Computed values

hexagonal ReB₂, -1% [0001] uniaxial strain
functional: DFT-PBE
density of states within about 0.2 eV of the Fermi energy: 0.210 states/eV per atom
strain energy per atom: 2.883 meV atom⁻¹
σ (uniaxial, tension positive): -10.19 GPa

monoclinic ZrO2 (P21/c), at 3 GPa
functional: DFT-PBE
remark: doubtful
hole effective mass (harmonic mean over directions): 2.732 m0

HfVMoC₂ (R3m, no. 160)
functional: DFT-PBEsol
remark: without LO-TO splitting
highest-frequency Γ mode without LO–TO splitting: 674 cm⁻¹

cubic Rb₂S
functional: DFT-PBEsol
remark: without LO-TO splitting
highest-frequency Γ mode without LO–TO splitting: 145 cm⁻¹

antifluorite K₂O
functional: DFT (LDA)
average volume per atom: 19.5 A^3/atom
experimental value: volume = 22.22 Å³/atom (diffraction)

B4 MgO
functional: DFT-PBEsol
Debye temperature ΘD from the average sound velocity: 559.0 K
experimental value: MgO (Fm-3m): Debye temperature = 941 K

rock-salt LiCl (Fm-3m), +3.6% biaxial strain in the (001) plane
functional: DFT (LDA)
calculated lowest direct bandgap: 5.881 eV
experimental value: unstrained LiCl (rock salt, Fm-3m): band gap = 9.4 eV (mostly low-temperature values)

α-GeTe (R3m)
functional: DFT-PBEsol
bulk modulus B0: 44 GPa
experimental value: bulk modulus = 49.9 GPa

Rb₄Br₃F (Pm3̄m, no. 221)
functional: DFT-PBE
bulk modulus B0: 13 GPa

MoTi₂N₃ (I4/mmm, no. 139), in the unit cell of ZrTi₂N₃
functional: DFT-PBEsol
density of states within about 0.2 eV of the Fermi energy: 0.562 states/eV per atom
free-carrier plasma energy averaged over all directions: 6.605 eV
intraband plasma frequency ωp (E ∥ c): 5.066 eV
(ρλ)_avg over directions: 6.382 10⁻¹⁶ Ω m²
in-plane ρ0 × λ (⊥ c): 5.373 10⁻¹⁶ Ω m²
ρλ along the c-axis: 10.21 10⁻¹⁶ Ω m²

InOF (R3̄m, no. 166)
functional: HSE06@PBE
calculated lowest direct bandgap: 3.380 eV

hexagonal diamond Si (P63/mmc)
functional: DFT-PBE
average volume per atom: 20.4 A^3/atom
experimental value: Si (Fd-3m): volume = 20.02 Å³/atom (298 K, diffraction)

Ti2NbVN4 (Cmmm)
functional: DFT-PBEsol
average volume per atom: 9.4 A^3/atom

rock-salt CaTe (Fm-3m), at 8 GPa
functional: WC
calculated band gap: 0.85 eV
experimental value: CaTe (Fm-3m) at ambient pressure: optical gap = 4.1 eV

LaN₂ (Fm3̄m, no. 225)
functional: DFT (r2SCAN)
remark: doubtful
ΔEf: 0.44 eV/atom

rhombohedral KNbO₃, -1.5% isotropic strain within the (0001) plane
functional: DFT-PBEsol
length of lattice vector a: 5.572 Å
c: 7.015 Å
calculated density: 4.754 g/cm³
⟨dNN⟩: 2.074 Å
smallest first-neighbour distance of oxygen: 1.903 Å
longest O bond length in the first coordination shell: 2.083 Å
experimental value: unstrained KNbO3 (Amm2): density = 4630 kg/m³ (single crystal)